Computed values

Tersoff (force field) run on ordered Ge0.25Si0.75 [P-4m2], +2.4% (110) biaxial strain finished: V/N = 21.2 Å³ per atom
r²SCAN run on HfZr3Al2C2 [P3m1] finished: V/N = 17.2 Å³ per atom
r²SCAN run on rock-salt CaS [Fm-3m] finished: V/N = 23.2 Å³ per atom; vs measured: volume 23.03 Å³/atom (diffraction)
PET-MAD-S 1.6 (machine-learned potential) run on delta′-NbN, at 4 gigapascals finished: V/N = 10.5 Å³ per atom; vs measured: NbN (P63/mmc) at ambient pressure: volume 10.55 Å³/atom (diffraction)
PET-MAD-S 1.6 (machine-learned potential) run on antifluorite Li2S, +1.5% (110) biaxial strain finished: V/N = 15.7 Å³ per atom; vs measured: unstrained Li2S (Fm-3m): volume 15.62 Å³/atom (diffraction)
LDA run on W2Al3 [I4/mmm] finished: V/N = 15.0 Å³ per atom
PBEsol run on chalcopyrite CdSiAs2 finished: V/N = 23.8 Å³ per atom
SCAN run on face-centered cubic Ir finished: V/N = 13.6 Å³ per atom; vs measured: volume 14.15 Å³/atom (diffraction)
PET-MAD-S 1.6 (machine-learned potential) run on AlB2-type HfB2, at 10 gigapascals finished: V/N = 9.3 Å³ per atom; vs measured: HfB2 (P6/mmm) at ambient pressure: volume 9.90 Å³/atom (diffraction)
PET-OMAD-S+D3(BJ) (machine-learned potential) run on ZnTe [F-43m], +1% strain applied along the [111] axis finished: V/N = 27.1 Å³ per atom; vs measured: unstrained ZnTe (F-43m): volume 28.08 Å³/atom (diffraction)
PET-OMat-S (machine-learned potential) run on hexagonal WC [P-6m2], at 5 GPa finished: V/N = 10.4 Å³ per atom; vs measured: WC (P-6m2) at ambient pressure: volume 10.38 Å³/atom (diffraction)
PBE run on Mo2NbCN2 [I4mm] finished: V/N = 10.9 Å³ per atom
PBE run on cubic SrF2, at 3 gigapascals finished: V/N = 16.1 Å³ per atom; vs measured: SrF2 (Fm-3m) at ambient pressure: volume 16.26 Å³/atom (diffraction)
bond-order (force field) run on zinc-blende CdTe, -0.5% (001) biaxial strain finished: V/N = 33.9 Å³ per atom; vs measured: unstrained CdTe (F-43m): volume 34.01 Å³/atom (diffraction)
r²SCAN run on RuPtAgGa [F-43m] finished: V/N = 14.9 Å³ per atom
PBEsol run on CaSiO3 [R-3c] finished: V/N = 13.6 Å³ per atom; vs measured: CaSiO3 (P-1): volume 13.23 Å³/atom (diffraction)